DFT results

Q: What does SOGGA give for ZrMoRu (I4mm) (on the lattice of ZrTaRu)?
A: The N(E) within ~0.2 eV of EF is 1.373 states/eV per atom and the Fermi-surface average of vF is 2.663 10⁵ m/s.

Q: What does HSEsol give for tetragonal niobium nitride (Nb₄N₅) (#87) (+1.5% axial strain in the [100] direction)?
A: The N(E) within ~0.2 eV of EF is 0.156 states/eV per atom, the ΔE vs. the undeformed cell is 4.027 meV atom⁻¹ and the tension-positive uniaxial stress is 7.766 GPa.

Task: estimate the DFT (r2SCAN) result for rhombohedral scandium indium sulfide (Sc₂In₂S) (#166) (-1.5% axial strain in the [112̄0] direction).
Answer: N(E) within ~0.2 eV of EF 0.609 states/eV per atom, ΔE vs. the undeformed cell 1.312 meV atom⁻¹ and tension-positive uniaxial stress -1.214 GPa

Task: estimate the optB88-vdW result for ZrSSe (P-3m1) (on the lattice of PtSSe).
Answer: N(E) within ~0.2 eV of EF 0.168 states/eV per atom

Q: What does hybrid DFT (HSE06) give for tetragonal TiWCu intermetallic (#129) (ε_biax = +1.2% in the (110) plane)?
A: The N(E) within ~0.2 eV of EF is 0.396 states/eV per atom.

Q: What does DFT (r2SCAN) give for monoclinic C₃PbSi₃Sn (#6)?
A: The N(E) within ~0.2 eV of EF is 0.288 states/eV per atom.

Q: What does DFT (LDA) give for hexagonal titanium gallium boride (TiGaB) (#187) (ε_biax = -1% in the (0001) plane)?
A: The N(E) within ~0.2 eV of EF is 0.154 states/eV per atom, the Fermi-surface average of vF is 2.995 10⁵ m/s, the ΔE vs. the undeformed cell is 3.459 meV atom⁻¹ and the ⟨σ∥⟩ (tension positive) is -4.979 GPa.

Task: estimate the mBEEF result for Ti2S (P63/mmc).
Answer: N(E) within ~0.2 eV of EF 0.683 states/eV per atom

Task: estimate the DFT-PBEsol result for Au.
Answer: N(E) within ~0.2 eV of EF 0.284 states/eV per atom, Fermi-surface average of vF 13.37 10⁵ m/s, G_Hill 23.71 GPa, E_VRH 68.05 GPa, second-order elastic constant C11 192.8 GPa and second-order elastic constant C12 166.4 GPa
In the lab, it shows a shear modulus of 28 GPa (fcc, polycrystal), a Young's modulus of 78 GPa (293 K), a C11 of 190 GPa and a C12 of 157 GPa (single crystal, 298 K, adiabatic).

Q: What does DFT (LDA) give for tetragonal AlPd₂ intermetallic (#139) (with the lattice vectors of AlAu₂)?
A: The N(E) within ~0.2 eV of EF is 0.447 states/eV per atom and the Fermi-surface average of vF is 6.942 10⁵ m/s.

Q: What does hybrid DFT (HSE06) give for L12 Ir₃Ti (+2% biaxial (001) strain at constant perpendicular cell length)?
A: The N(E) within ~0.2 eV of EF is 0.518 states/eV per atom, the Fermi-surface average of vF is 5.444 10⁵ m/s, the ΔE vs. the undeformed cell is 25.37 meV atom⁻¹ and the ⟨σ∥⟩ (tension positive) is 13.73 GPa.

Q: What does DFT-PBEsol give for trigonal La₂Zn₃NiAl₂ intermetallic (#156)?
A: The N(E) within ~0.2 eV of EF is 0.641 states/eV per atom, the G_Hill is 32.60 GPa, the E_VRH is 85.24 GPa, the second-order elastic constant C11 is 138.5 GPa, the second-order elastic constant C12 is 54.56 GPa and the second-order elastic constant C13 is 56.77 GPa.

Q: What does WC give for rhombohedral vanadium ruthenium cobalt silicide (VRuCoSi₃) (#160) (12 GPa)?
A: The N(E) within ~0.2 eV of EF is 0.656 states/eV per atom.

Q: What does AM05 give for D022 HfAl3 (I4/mmm)?
A: The N(E) within ~0.2 eV of EF is 0.318 states/eV per atom and the Fermi-surface average of vF is 6.466 10⁵ m/s.

Task: estimate the hybrid DFT (HSE06) result for cubic MnPb₄ intermetallic (#229).
Answer: N(E) within ~0.2 eV of EF 0.374 states/eV per atom, spin polarisation in the vicinity of the Fermi level 19.66 %, G_Hill 17.92 GPa, E_VRH 46.80 GPa, second-order elastic constant C11 74.35 GPa and second-order elastic constant C12 23.04 GPa

Task: estimate the HSE12s result for tetragonal iron gallium carbide (Fe₆Ga₂C) (#123).
Answer: N(E) within ~0.2 eV of EF 0.316 states/eV per atom, spin polarisation in the vicinity of the Fermi level -25.06 % and max. atomic spin moment ms 3.355 μB

Task: estimate the DFT (LDA) result for tetragonal Mg₂AuIn intermetallic (#123).
Answer: N(E) within ~0.2 eV of EF 0.317 states/eV per atom and Fermi-surface average of vF 12.09 10⁵ m/s

Q: What does hybrid DFT (HSE06) give for orthorhombic Cd₃Se₂SnTe₂ (#42)?
A: The N(E) within ~0.2 eV of EF is 0.107 states/eV per atom.

Q: What does DFT (r2SCAN) give for orthorhombic W₂IrNi intermetallic (#25)?
A: The N(E) within ~0.2 eV of EF is 0.617 states/eV per atom and the Fermi-surface average of vF is 4.429 10⁵ m/s.

Task: estimate the hybrid DFT (HSE06) result for orthorhombic Ca₃Ag₂Ga intermetallic (#65).
Answer: N(E) within ~0.2 eV of EF 0.424 states/eV per atom

Q: What does hybrid DFT (HSE06) give for tetragonal ZrIr₂Pd intermetallic (#123) (with the lattice vectors of ZrIr₂Ni)?
A: The N(E) within ~0.2 eV of EF is 0.398 states/eV per atom and the Fermi-surface average of vF is 6.780 10⁵ m/s.

Task: estimate the vdW-DF-cx result for tetragonal yttrium tantalum germanide (YTaGe) (#129).
Answer: N(E) within ~0.2 eV of EF 0.978 states/eV per atom

Task: estimate the DFT (LDA) result for rhombohedral Ca₂Pd₃Zn intermetallic (#166).
Answer: N(E) within ~0.2 eV of EF 0.299 states/eV per atom

Q: What does HISS give for V2NiSi2 (Immm)?
A: The N(E) within ~0.2 eV of EF is 0.174 states/eV per atom.

Q: What does DFT (r2SCAN) give for cubic perovskite BaMoO₃ (#221) (ε = +1% along [001], all other strain components zero)?
A: The N(E) within ~0.2 eV of EF is 0.389 states/eV per atom, the ΔE vs. the undeformed cell is 1.000 meV atom⁻¹ and the tension-positive uniaxial stress is 2.570 GPa.

Task: estimate the rVV10 result for tetragonal copper mercury lead sulfide (Cu₂HgPbS₄) (#121).
Answer: N(E) within ~0.2 eV of EF 0.384 states/eV per atom

Task: estimate the DFT-PBEsol result for trigonal S₃SeVW (#156) (ε_biax = +0.5% in the (0001) plane).
Answer: N(E) within ~0.2 eV of EF 0.338 states/eV per atom, spin polarisation in the vicinity of the Fermi level -49.83 % and max. atomic spin moment ms 0.909 μB

Q: What does DFT-PBEsol give for hexagonal Ti₂Sn intermetallic (#194)?
A: The N(E) within ~0.2 eV of EF is 0.605 states/eV per atom.

Q: What does DFT-PBEsol give for trigonal AlGeSb (#164) (with the lattice vectors of GaGeSb)?
A: The N(E) within ~0.2 eV of EF is 0.076 states/eV per atom.

Task: estimate the WC result for Mo3Co2Ni (P-6m2) (on the lattice of Mo3Ru2Ni).
Answer: N(E) within ~0.2 eV of EF 1.101 states/eV per atom, spin polarisation in the vicinity of the Fermi level -10.38 % and max. atomic spin moment ms 0.729 μB

Q: What does DFT (r2SCAN) give for SbRh3 (Pm-3m) (+1.2% biaxial strain in the (001) plane)?
A: The N(E) within ~0.2 eV of EF is 0.480 states/eV per atom, the Fermi-surface average of vF is 3.644 10⁵ m/s, the ΔE vs. the undeformed cell is 4.638 meV atom⁻¹ and the ⟨σ∥⟩ (tension positive) is 4.007 GPa.

Q: What does LDA (VWN) give for tetragonal GaGeInTe₃ (#107) (remark: doubtful: the average over energy may be far from the value at the Fermi level itself, and can even change the other way)?
A: The N(E) within ~0.2 eV of EF is 0.365 states/eV per atom.